Relaxed structures from a DFT study of AlSb (F-43m) with Mg on 3.12% of the Al sites (5.4×10²⁰ cm⁻³); periodic array of neutral dopants, at the undoped r2SCAN+rVV10 lattice

They can include metastable forms, forms that only their symmetry keeps from distorting, and reference structures, such as a clean host or a free molecule. Many lattices were held, and may come from another functional.

A doped cell (31 Al, 1 Mg and 32 Sb atoms), relaxed in r2SCAN on the undoped crystal's lattice:
64
Lattice="12.3163 0 0 0 12.3163 0 0 0 12.3163" pbc="T T T"
Al 6.157 0 0
Al 3.084 3.088 0.019
Al 12.315 6.159 -0.001
Al 9.228 9.233 0.019
Sb 7.704 1.539 1.538
Sb 4.628 4.633 1.54
Sb 10.777 4.613 1.538
Sb 1.536 7.708 1.536
Sb 7.683 7.689 1.539
Sb 4.607 10.78 1.535
Sb 1.583 1.588 1.582
Sb 10.729 10.733 1.582
Al 3.083 0.026 3.083
Al 0.02 3.088 3.085
Al 6.158 3.077 3.073
Al 3.072 6.163 3.074
Al 9.237 6.157 3.073
Al 6.151 9.243 3.073
Al 12.289 9.232 3.083
Al 9.229 12.295 3.086
Sb 4.628 1.545 4.629
Sb 10.778 1.539 4.61
Sb 1.541 4.632 4.629
Sb 7.696 4.619 4.615
Sb 4.615 7.7 4.615
Sb 10.769 7.688 4.629
Sb 1.534 10.781 4.606
Sb 7.683 10.774 4.629
Al 3.072 9.244 6.149
Al -0.001 0 6.157
Al 6.156 0.002 6.155
Al 3.073 3.077 6.161
Al 9.239 3.076 6.153
Al 6.156 6.159 6.157
Al 12.311 6.159 6.155
Al 9.238 9.243 6.161
Sb 1.537 1.538 7.705
Sb 7.684 1.544 7.684
Sb 4.616 4.618 7.699
Sb 10.771 4.63 7.685
Sb 1.539 7.688 7.681
Sb 7.698 7.698 7.699
Sb 4.628 10.775 7.681
Sb 10.776 10.78 7.704
Al 9.229 0.024 9.229
Al 6.153 3.076 9.241
Al 12.292 3.086 9.23
Al 3.071 6.158 9.237
Al 9.24 6.161 9.242
Al 0.02 9.231 9.228
Al 6.16 9.243 9.237
Al 3.086 12.294 9.229
Sb 10.731 1.585 10.731
Sb 1.585 10.73 10.728
Sb 4.61 1.538 10.778
Sb 1.535 4.614 10.776
Sb 7.686 4.629 10.774
Sb 4.63 7.686 10.77
Sb 10.777 7.707 10.778
Sb 7.703 10.78 10.775
Al 9.23 3.086 12.296
Al 6.156 6.159 12.314
Al 3.085 9.229 12.291
Mg 0.003 12.314 12.312
